Computed values

## Ti4Sn14IrTaO40 [P-1]
r2SCANh results
computed band gap with SOC: 1.69 eV
crystal density: 6.86 g/cm^3
energy above the convex hull of competing phases: 30 meV per atom

## LiBiF6 [P-3]
HSE06+D3 results
E<sub>f</sub>: -2.17 eV per atom

## MgSnP<sub>2</sub> [P-4m2]
r2SCAN+rVV10 results
magnetic moment: 0.00 μB per atom

## Sr<sub>8</sub>Mn<sub>7</sub>VSe<sub>8</sub>O<sub>48</sub> [P312]
r2SCAN+U results
remark: the magnetic order is undecided
largest local moment: 2.59 μ_B
μ<sub>0M</sub>: 0.10 T
energy advantage of parallel spin alignment over the best alternative arrangement: -5 meV per magnetic atom

## hR24-tungsten triboride, (01-12) surface
r2SCAN meta-GGA results
E<sub>vac</sub> − E<sub>F</sub>: 5.40 eV

## InAlO<sub>3</sub> [R-3], (2-1-13) surface
r2SCAN meta-GGA results
surface energy σ: 1.51 J/m^2

## NiTh<sub>2</sub>S<sub>4</sub> [P2<sub>1</sub>]
HSE06 hybrid DFT results
computed min. direct gap: 1.66 eV
computed band gap with SOC: 1.63 eV

## (CO2)(TeF6) [P-1]
r2SCAN+rVV10 results
mean atomic volume: 14.2 Å³ per atom

## Li<sub>2</sub>CdSiS<sub>4</sub> [C2]
HSE06 hybrid DFT results
computed min. direct gap: 3.42 eV
computed band gap with SOC: 3.13 eV
experimental value: Li2CdSiS4 (Pmn21): band gap = 3.76 eV; Li2CdSiS4 (orthorhombic, Pmn21): band gap = 3.76 eV

## Si<sub>9</sub>O<sub>4</sub>N<sub>6</sub> [Cm]
r2SCAN meta-GGA results
E<sub>f</sub>: -1.62 eV per atom

## PtTi<sub>4</sub>Te<sub>8</sub> [P3m1]
r2SCAN meta-GGA results
crystal density: 6.65 g/cm^3
E<sub>coh</sub> per atom: 4.00 eV per atom
density of states at the Fermi level: 0.219 per eV per atom

## ZrNiSb [F-43m]
r2SCAN meta-GGA results
magnetic moment: 0.00 μB per atom